Simulation summary

PBE+D3(BJ) predicts that ordered Hf$_{0.5}$Ti$_{0.5}$S$_{2}$ (P2/m) has a density of 4.954 g/cm³, a mean distance to the nearest neighbour of 2.449 Å, a lattice constant a of 5.637 Å, a lattice constant b of 3.492 Å, a lattice constant c of 6.038 Å and a β of the conventional cell of 90.04 °. DFT-r2SCAN predicts that Ga$_{3}$P$_{2}$As (Imm2) has a density of 4.556 g/cm³, a mean distance to the nearest neighbour of 2.372 Å, a lattice constant a of 3.903 Å, a lattice constant b of 11.71 Å, a lattice constant c of 5.519 Å and a mean distance from the Ga site to its 4 nearest neighbours of 2.391 Å. DFT-PBE predicts that Ru4Co (P-3m1) has a density of 11.59 g/cm³, a mean distance to the nearest neighbour of 2.596 Å, a lattice constant a of 2.700 Å, a lattice constant c of 21.03 Å and a mean distance from the Co site to its 12 nearest neighbours of 2.607 Å. When AgTaO3 (perovskite type) is measured, the density is 9.244 g/cm³ (X-ray cell volume). DFT-PBEsol predicts that AgTaO3 (R-3c) has a density of 9.346 g/cm³, a mean distance to the nearest neighbour of 2.066 Å, a lattice constant a of 5.477 Å, a lattice constant c of 13.82 Å and a mean distance from the Ag site to its 6 nearest neighbours of 2.590 Å. DFT-r2SCAN predicts that CsInNb$_{2}$O$_{7}$ (P4/mmm) has a density of 5.399 g/cm³, a mean distance to the nearest neighbour of 2.095 Å, a lattice constant a of 3.857 Å, a lattice constant c of 11.28 Å and a mean distance from the In site to its 12 nearest neighbours of 2.640 Å. Experimentally, CoCO3 (R-3c) has a density of 4.13 g/cm³ (288 to 298 K). DFT-PBE gives spherocobaltite (cobalt carbonate) (spins alternating (10-10) planes) a density of 4.146 g/cm³ and a mean distance to the nearest neighbour of 1.463 Å. Measurements on TaO2 (P42/mnm) find a density of 10 g/cm³ (tetragonal, 298 K) and a = 4.709, c = 3.065 Å (tetragonal). DFT-r2SCAN gives rutile-type tantalum dioxide a density of 10.02 g/cm³, a mean distance to the nearest neighbour of 2.001 Å, a lattice constant a of 4.974 Å, a lattice constant c of 2.852 Å and a mean distance from the Ta site to its 6 nearest neighbours of 2.055 Å. DFT-PBE predicts that NiCuAl$_{4}$ (P4/mmm) has a density of 4.031 g/cm³, a mean distance to the nearest neighbour of 2.475 Å, a lattice constant a of 4.127 Å, a lattice constant c of 5.567 Å and a mean distance from the Ni site to its 10 nearest neighbours of 2.531 Å. DFT-PBE predicts that Ta$_{5}$MoC$_{6}$ (Cmmm) has a density of 13.40 g/cm³, a mean distance to the nearest neighbour of 2.212 Å, a lattice constant a of 4.457 Å, a lattice constant b of 13.39 Å, a lattice constant c of 4.456 Å and a mean distance from the Mo site to its 6 nearest neighbours of 2.238 Å. DFT-PBEsol predicts that InGaAsSb (Pmm2) has a density of 5.572 g/cm³, a mean distance to the nearest neighbour of 2.582 Å, a lattice constant a of 4.286 Å, a lattice constant b of 4.324 Å, a lattice constant c of 6.130 Å and a mean distance from the Ga site to its 4 nearest neighbours of 2.580 Å. DFT-PBE gives GeSnO4 (P-4m2) a density of 6.314 g/cm³, a mean distance to the nearest neighbour of 1.938 Å, a lattice constant a of 3.416 Å, a lattice constant c of 5.754 Å and a mean distance from the Ge site to its 4 nearest neighbours of 1.896 Å. DFT (LDA) predicts that MoRu$_{2}$Al (Fm$\bar{3}$m) has a density of 9.917 g/cm³, a mean distance to the nearest neighbour of 2.605 Å, a lattice constant a of 6.016 Å and a mean distance from the Ru site to its 8 nearest neighbours of 2.605 Å. DFT-PBE predicts that MnCoB (Fmmm) has a density of 7.762 g/cm³, a mean distance to the nearest neighbour of 2.136 Å, a lattice constant a of 4.184 Å, a lattice constant b of 7.060 Å, a lattice constant c of 7.223 Å and a mean distance from the Mn site to its 15 nearest neighbours of 2.482 Å. DFT-PBEsol gives AlSc$_{4}$InN$_{6}$ (C2/m) a density of 5.113 g/cm³, a mean distance to the nearest neighbour of 2.162 Å, a lattice constant a of 5.468 Å, a lattice constant b of 9.368 Å, a lattice constant c of 5.459 Å and a β of the conventional cell of 109.6 °. Experiment gives Ge (Fd-3m) a density of 5.33 g/cm³ (300 K). DFT-PBEsol predicts that germanium (P6$_{3}$/mmc) has a density of 6.530 g/cm³, a mean distance to the nearest neighbour of 2.938 Å, a lattice constant a of 2.938 Å, a lattice constant c of 9.880 Å and a mean distance from the Ge site to its 12 nearest neighbours of 2.967 Å. Measurements on LiAg (Pm-3m) find a density of 5.99 g/cm³ (CsCl type). DFT-PBEsol gives CsCl-type LiAg (Pm$\bar{3}$m) (remark: doubtful) a density of 6.342 g/cm³. When Au2PbP2 (Cmcm) is measured, a = 3.236, b = 11.371, c = 11.218 Å (X-ray diffraction, on the paper's own axes). DFT-PBE predicts that Au$_{2}$PbP$_{2}$ (Cmcm) has a density of 10.16 g/cm³, a mean distance to the nearest neighbour of 2.424 Å, a lattice constant a of 3.317 Å, a lattice constant b of 11.53 Å, a lattice constant c of 11.33 Å and a mean distance from the P site to its 4 nearest neighbours of 2.298 Å. DFT-PBEsol gives ordered AlP$_{0.25}$Sb$_{0.75}$ (Cm) a density of 3.896 g/cm³, a mean distance to the nearest neighbour of 2.527 Å, a lattice constant a of 15.71 Å, a lattice constant b of 4.224 Å, a lattice constant c of 7.314 Å and a β of the conventional cell of 117.7 °. DFT-PBE predicts that Sr$_{2}$CoWS$_{6}$ (Fm$\bar{3}$m) has a density of 4.870 g/cm³, a mean distance to the nearest neighbour of 2.530 Å, a lattice constant a of 9.407 Å and a mean distance from the Co site to its 6 nearest neighbours of 2.324 Å. In experiments on Se (metallic, P3121), the density is 4.79 g/cm³ (298 K). PBE+D3(BJ) predicts that selenium (Pbam) has a density of 5.946 g/cm³, a mean distance to the nearest neighbour of 2.607 Å, a lattice constant a of 4.017 Å, a lattice constant b of 7.866 Å, a lattice constant c of 2.792 Å and a shortest distance from Se to another atom of 2.607 Å. DFT-PBE gives ordered Cd$_{0.25}$Mg$_{0.75}$S (P3m1) a density of 2.733 g/cm³, a mean distance to the nearest neighbour of 2.476 Å, a lattice constant a of 4.076 Å, a lattice constant c of 13.24 Å and a mean distance from the Mg site to its 4 nearest neighbours of 2.475 Å. DFT-PBE predicts that SnZr$_{3}$Ge$_{4}$ (P3m1) has a density of 5.184 g/cm³, a mean distance to the nearest neighbour of 2.653 Å, a lattice constant a of 4.568 Å, a lattice constant c of 24.20 Å and a mean distance from the Zr site to its 4 nearest neighbours of 2.694 Å. DFT-PBEsol predicts that ordered HgS$_{0.2}$Te$_{0.8}$ (R3m) has a density of 7.846 g/cm³, a mean distance to the nearest neighbour of 2.738 Å, a lattice constant a of 4.524 Å, a lattice constant c of 55.37 Å and a mean distance from the Hg site to its 4 nearest neighbours of 2.773 Å. DFT-PBEsol predicts that V$_{6}$O$_{7}$F$_{5}$ (C2) has a density of 4.500 g/cm³, a mean distance to the nearest neighbour of 1.912 Å, a lattice constant a of 6.452 Å, a lattice constant b of 6.573 Å, a lattice constant c of 8.921 Å and a β of the conventional cell of 90.38 °. When TiB2 (P6/mmm) is measured, the density is 4.5 g/cm³ (pore-free) and a = 3.03 Å. DFT-r2SCAN gives hexagonal titanium diboride a density of 4.504 g/cm³, a mean distance to the nearest neighbour of 1.958 Å, a lattice constant a of 3.027 Å, a lattice constant c of 3.228 Å and a mean distance from the Ti site to its 12 nearest neighbours of 2.379 Å. DFT-PBEsol predicts that ordered HgS$_{0.75}$Se$_{0.25}$ (P3m1) has a density of 7.744 g/cm³, a mean distance to the nearest neighbour of 2.557 Å, a lattice constant a of 4.198 Å, a lattice constant c of 13.74 Å and a mean distance from the Hg site to its 4 nearest neighbours of 2.573 Å. DFT (LDA) predicts that Cs$_{2}$TlNiF$_{6}$ (Fm$\bar{3}$m) has a density of 6.472 g/cm³, a mean distance to the nearest neighbour of 2.187 Å, a lattice constant a of 8.706 Å and a mean distance from the Ni site to its 6 nearest neighbours of 1.888 Å. In experiments on unstrained NaTaO3 (Pnma), the density is 7.127 g/cm³ (single crystal). DFT-PBE gives cubic sodium tantalate (Pm$\bar{3}$m) (-1.5% uniaxial strain along [001]) a density of 6.697 g/cm³, a mean distance to the nearest neighbour of 2.142 Å, a shortest distance from Na to its first shell of neighbours of 2.798 Å, a longest distance from Na to its first shell of neighbours of 2.822 Å and a mean transverse strain of 0.208 %. DFT-PBEsol predicts that anti-K2NiF4-type Sr$_{4}$Sb$_{2}$O has a density of 4.855 g/cm³, a mean distance to the nearest neighbour of 2.828 Å, a lattice constant a of 4.937 Å, a lattice constant c of 17.12 Å and a mean distance from the Sr site to its first shell of neighbours of 2.605 Å. DFT-PBE gives HfTiSi2O8 (I-4m2) a density of 5.350 g/cm³, a mean distance to the nearest neighbour of 1.718 Å, a lattice constant a of 6.529 Å, a lattice constant c of 5.978 Å and a mean distance from the Ti site to its 8 nearest neighbours of 2.140 Å. DFT-r2SCAN predicts that In$_{3}$Ga$_{2}$AlP$_{6}$ (Cm) has a density of 4.202 g/cm³, a mean distance to the nearest neighbour of 2.413 Å, a lattice constant a of 14.90 Å, a lattice constant b of 3.998 Å, a lattice constant c of 9.602 Å and a β of the conventional cell of 105.8 °. rev-vdW-DF2 predicts that WVP$_{2}$Cl$_{2}$ (P$\bar{6}$m2) has a density of 6.103 g/cm³, a mean distance to the nearest neighbour of 2.490 Å, a lattice constant a of 2.952 Å, a lattice constant c of 13.25 Å and a mean distance from the V site to its 6 nearest neighbours of 2.454 Å.